DFT results

Compound; Symmetry; System; Theory; Remark; Result; measured
LiBa3RuIrO9; P63mc; (0001) surface; r2SCAN; may be polar; surface energy γ 0.66 J/m2; -
PdGa2Te4; I4/m; no spin; r²SCAN+rVV10; -; theoretical band gap E_g 0.84 eV; -
Ni4Pd; Immm; -; r²SCAN+rVV10; -; "shear elastic modulus 93 GPa; E 245 GPa"; -
Ge5Si3O16; Cmmm; -; HSEsol; -; theoretical band gap E_g 5.16 eV; -
Zn2InN; P1; -; r2SCAN; -; magnetic moment per atom 0.00 Bohr magnetons per atom; -
beryllium manganese oxide Be4MnO5; Pmn2_1; -; r²SCAN+U; -; "maximum local moment m_max 3.91 μB; volume magnetization μ_0M 0.00 T; magnetic energy difference ΔE = E_other − E_FM (lowest-energy other order) -223 meV per magnetic atom"; -
zirconium molybdenum oxide ZrMoO4; I4_1/amd; -; r²SCAN+U, by a search for non-collinear orders; -; total magnetic moment allowing for noncollinear order 2.00 μB per formula unit; -
Mn3Si2O9; Cm; -; r²SCAN+U+rVV10; -; theoretical band gap E_g 1.64 eV; -
ScMg2Si2; P4/mbm; -; r2SCAN; -; formation energy -0.35 eV/atom; -
Fe3NiPd4Al8 intermetallic; Pm-3m; double counting: fixed, bands: pbesol, kelvin: 600; PBEsol+DMFT at 600 K with a fixed double counting, paramagnetic; -; "energy gap from paramagnetic DMFT 0.0 eV; DMFT quasiparticle mass enhancement m*/m_b 2.10; DMFT Sommerfeld coefficient per mole of formula units 46.8 mJ/(mol K²); DMFT long-time local moment along one axis in the paramagnetic state, maximum over sites 0.80 μB; highest DMFT-calculated instantaneous local moment along the quantization axis 1.76 μB"; -
BaSiN2; Cmce; -; r2SCAN; -; theoretical band gap E_g 3.42 eV; band gap 4.1 eV (powder, diffuse reflectance)
platinum gallium telluride Pt2Ga2Te5; P3m1; -; r²SCAN+rVV10; -; average volume per atom 26.9 Å³ per atom; -
titanium manganese arsenide Ti6MnAs; Pm-3; -; r2SCAN; -; average volume per atom 16.0 Å³ per atom; -
scandium titanium manganese germanide ScTiMn3Ge; P6_3mc; -; PBEsol; -; average volume per atom 13.3 Å³ per atom; -
silver gold oxide AgAu2O4; Cmmm; -; r2SCAN; -; bulk modulus 60 GPa; -
CoHfS3; R-3; -; r²SCAN+rVV10; -; formation energy -1.18 eV/atom; -
CaY2TiO6; Cmcm; -; r2SCAN; -; "crystal density 4.56 g/cm³; cohesive energy E_c 6.72 eV/atom"; -
Ni2CuSi2; Pmc21; -; r2SCAN; -; magnetic moment per atom 0.00 Bohr magnetons per atom; -
La2Ni; C2/m; -; r2SCAN; -; average volume per atom 28.2 Å³ per atom; -
Fe4GeSi3; R3; double counting: fixed, bands: pbesol, kelvin: 600; PBEsol+DMFT at 600 K with a fixed double counting, paramagnetic; -; "energy gap from paramagnetic DMFT 0.0 eV; DMFT quasiparticle mass enhancement m*/m_b 1.65; DMFT Sommerfeld coefficient per mole of formula units 31.9 mJ/(mol K²); DMFT long-time local moment along one axis in the paramagnetic state, maximum over sites 0.49 μB; highest DMFT-calculated instantaneous local moment along the quantization axis 1.71 μB"; -
TaMn6Pd intermetallic; Amm2; (001) face; r2SCAN; -; surface energy γ 1.68 J/m2; -
ErNi2ScO5; P2/c; -; HSE06; 4f levels left out; theoretical lowest direct bandgap 4.68 eV; -
hafnium niobium oxide HfNb2O7; P-1; -; r²SCAN+rVV10; -; "crystal density 7.86 g/cm³; ΔE vs. competing phases 8 meV per atom; cohesive energy E_c 7.22 eV/atom"; -
NaFeO(SeO3); P2_12_12_1; -; r²SCAN+U+rVV10; -; "maximum local moment m_max 3.94 μB; volume magnetization μ_0M 0.00 T; magnetic energy difference ΔE = E_other − E_FM (lowest-energy other order) -93.6 meV per magnetic atom"; -